Task: estimate the DFT-r2SCAN result for Ag5Fe3Al2Se10 in Pm.
Answer: magnetic moment per atom 0.00 Bohr magnetons per atom

Q: What does DFT-r2SCAN give for BaCaP6 in P1?
A: The calculated electronic band gap is 0.40 eV.

Q: What does DFT-r2SCAN give for Lu12Ni5Ga2 in No. 44?
A: The calculated electronic band gap is 0.00 eV.

Task: estimate the DFT-HSE06 result for InSeF in No. 160.
Answer: calculated minimum vertical gap between the valence and conduction bands 0.97 eV

Task: estimate the HSEsol result for TlAl3Se5 in No. 160.
Answer: calculated minimum vertical gap between the valence and conduction bands 2.49 eV, density 4.88 g cm⁻³ and decomposition energy (negative if stable) 104 meV per atom

Task: estimate the DFT-r2SCAN result for ordered Na0.5Li0.5Cl in No. 92.
Answer: volume 19.6 Å^3/atom

Q: What does r2SCAN+U+rVV10 give for Rb2VBr4 in No. 139?
A: The volume is 33.1 Å^3/atom.

Task: estimate the r2SCAN+U+rVV10 result for LiMnF4 in P21/c (remark: the magnetic order is undecided).
Answer: magnetic moment per atom 0.67 Bohr magnetons per atom

Task: estimate the r2SCAN+rVV10 result for Sr3O2Cl2 in No. 166.
Answer: magnetic moment per atom 0.00 Bohr magnetons per atom

Task: estimate the DFT-PBE result for CaPt8Be4 in No. 139.
Answer: ΔH_f -0.54 eV/atom

Q: What does DFT-HSE06 give for β-silver bismuth selenide?
A: The calculated minimum vertical gap between the valence and conduction bands is 1.36 eV.

Task: estimate the DFT-r2SCAN result for MgAl2H8 (magnesium alanate) in No. 65.
Answer: ΔH_f -0.10 eV/atom
Measurements on MgAl2H8 (P-3m1) find a formation enthalpy of -70.6 kJ/mol (at 298.15 K).

Task: estimate the DFT-HSE06 result for SrZrTeSe2 in No. 62.
Answer: calculated electronic band gap 0.45 eV

Q: What does r2SCANh give for PbSO4 (lead sulfate) in No. 121?
A: The volume is 14.7 Å^3/atom.

Q: What does r2SCAN+D4 give for Bi2WO6 (bismuth tungstate) in No. 41?
A: The magnetic moment per atom is 0.00 Bohr magnetons per atom.

Q: What does DFT-HSE06 give for La4BiO4I in No. 59?
A: The calculated electronic band gap is 0.54 eV.

Q: What does r2SCAN+rVV10 give for Ar2K3F3 in No. 71?
A: The density is 2.26 g cm⁻³ and the cohesion energy is 2.88 eV/atom.

Task: estimate the r2SCAN+U result for NaFe(PO4)(OH) in No. 2.
Answer: volume 10.4 Å^3/atom

Task: estimate the DFT-r2SCAN result for K2FeO3 in Cmcm.
Answer: ΔH_f -1.62 eV/atom

Task: estimate the DFT-PBE result for HfV2 in P6/mmm.
Answer: density 9.20 g cm⁻³, decomposition energy (negative if stable) 276 meV per atom, cohesion energy 5.45 eV/atom and electronic DOS g(E_F) 1.21 per eV per atom
As measured, HfV2 (Laves C15, Fd-3m) has a density of 9.3 g/cm³.

Task: estimate the DFT-r2SCAN result for CoMnFeTaO6 in No. 146.
Answer: magnetic moment per atom 0.00 Bohr magnetons per atom

Q: What does DFT-r2SCAN give for TiTcAl6 in P4/mmm?
A: The ΔH_f is -0.44 eV/atom.

Q: What does DFT-HSE06 give for LiBe(CO3)F in No. 159?
A: The calculated minimum vertical gap between the valence and conduction bands is 8.50 eV, the density is 1.89 g cm⁻³ and the decomposition energy (negative if stable) is -4 meV per atom.

Task: estimate the HSEsol result for NaAgSnSe2 in No. 164.
Answer: magnetic moment per atom 0.05 Bohr magnetons per atom

Task: estimate the DFT-HSE06 result for CsPt2AuSe4 in No. 65.
Answer: calculated electronic band gap 0.84 eV

Task: estimate the DFT-r2SCAN result for BaPa2O6 in No. 155.
Answer: ΔH_f -3.70 eV/atom

Q: What does r2SCAN+rVV10 give for Rb2MoSe4 in No. 62?
A: The compression modulus is 18 GPa.

Q: What does r2SCAN+rVV10 give for BaCuScS3 in No. 63?
A: The calculated electronic band gap is 1.03 eV.
When it is measured, the band gap is 2.06 eV (powder, diffuse reflection spectroscopy).

Q: What does DFT-PBE give for Sc3Ni in No. 182?
A: The volume is 22.7 Å^3/atom.

Q: What does DFT-r2SCAN give for La6ZnC3 in R-3?
A: The density is 5.61 g cm⁻³ and the cohesion energy is 4.96 eV/atom.

Task: estimate the DFT-r2SCAN result for Be4MoN4 in P63/mmc.
Answer: magnetic moment per atom 0.00 Bohr magnetons per atom

Task: estimate the r2SCAN+rVV10 result for K2NbVS4 in No. 51.
Answer: relative mass loss Δm/m_0 for the first S removal step 4.6 %